Formula & Symmetry & Case & Method & Remark & Result & observed \\
\hline
ReWMo$_2$O$_{12}$ & I4mm, No. 107 & uniaxially strained by +1.2% along [001] & MACE-MPA-0 (machine-learned potential) & - & elastic strain energy 0.740 meV/atom; tension-positive uniaxial stress 1.321 GPa & - \\
W$_3$Cu$_2$Al$_4$ & C222, No. 21 & - & MACE-MPA-0 (machine-learned potential) & - & atomic volume 14.5 Å³/atom & - \\
Ca2ScNbO6 & P4/mmm & - & DFT-PBE & - & atomic volume 13.2 Å³/atom & - \\
AgCuBr2 & R3m & +2.25% uniaxial strain along [0001], other dimensions held & PET-OMAD-S (machine-learned potential) & - & elastic strain energy 2.892 meV/atom; tension-positive uniaxial stress 1.637 GPa & - \\
TaRu$_2$Al & P4/mmm, No. 123 & [100], [001] shear strain component = +3.6% & DFT-PBE & without LO-TO splitting & highest optical phonon frequency at Γ 355 cm^-1 & - \\
trilayer nickelate La438 & - & +2% biaxial strain parallel to (100) & DFT-PBE & - & lattice constant c 26.85 angstrom; density ρ 6.702 g/cm^3; average nearest-neighbor distance 2.161 angstrom; shortest La–neighbor distance in the first coordination shell 2.375 angstrom; maximum first-shell bond length around lanthanum 2.692 angstrom; strain along the (100) plane normal -1.265 % & unstrained La4Ni3O8 (I4/mmm): a = 3.963, c = 26.037 Å (15 K, neutron powder diffraction) \\
MoNiCu & P3m1 & on the lattice of CoNiCu & DFT (LDA) & - & DOS within ~0.2 eV of E$_F$ 0.927 states/eV per atom; Fermi velocity averaged over the Fermi surface 4.503 10⁵ m/s & - \\
GaAlB$_2$N$_4$ & Cm, No. 8 & - & GW (G₀W₀@PBE) & - & calculated E$_g$^dir 5.470 eV & - \\
ZrPdSe4 & P2/m & on the lattice of ZrPdTe4 & WC & doubtful & DOS within ~0.2 eV of E$_F$ 0.280 states/eV per atom & - \\
WMo$_3$N$_4$ & C2/m, No. 12 & - & DFT-r2SCAN & - & shortest Mo–neighbor distance in the first coordination shell 2.149 angstrom; maximum first-shell bond length around molybdenum 2.224 angstrom & - \\
Li4SiO4 & Cmcm & - & MACE-MPA-0 (machine-learned potential) & - & E$_{form}$ -2.47 eV atom⁻¹ & Li4SiO4 (P21/m): formation enthalpy = -556.9 kcal/mol (298 K) \\
MnVPSb & P3m1, No. 156 & at 2 gigapascals & DFT-PBEsol & - & atomic volume 14.8 Å³/atom & - \\
YNi & Pm-3m & - & DFT-PBEsol & - & DOS within ~0.2 eV of E$_F$ 0.637 states/eV per atom; Fermi velocity averaged over the Fermi surface 6.483 10⁵ m/s; structural energy difference relative to the Pnma form 65.85 meV/atom & - \\
barium orthoplumbate (Ba$_2$PbO$_4$) & I4/mmm, No. 139 & at the lattice parameters of Ba$_2$SnO$_4$ & DFT-HSE06 & - & calculated bandgap 2.40 eV & unstrained Ba2PbO4 (tetragonal, I4/mmm): band gap = 1.7 eV (powder) \\
Cd$_5$SeTe$_4$ & I$\bar{4}$, No. 82 & uniaxial strain ∥ [110]: +4.5%, transverse dimensions constant & DFT (LDA) & - & directionally averaged hole effective mass (harmonic mean) 0.116 m0; elastic strain energy 13.06 meV/atom; tension-positive uniaxial stress 2.793 GPa & - \\
GeSiC$_2$ & P$\bar{6}$m2, No. 187 & at 2 gigapascals & GLLB-SC & - & calculated bandgap 2.96 eV & - \\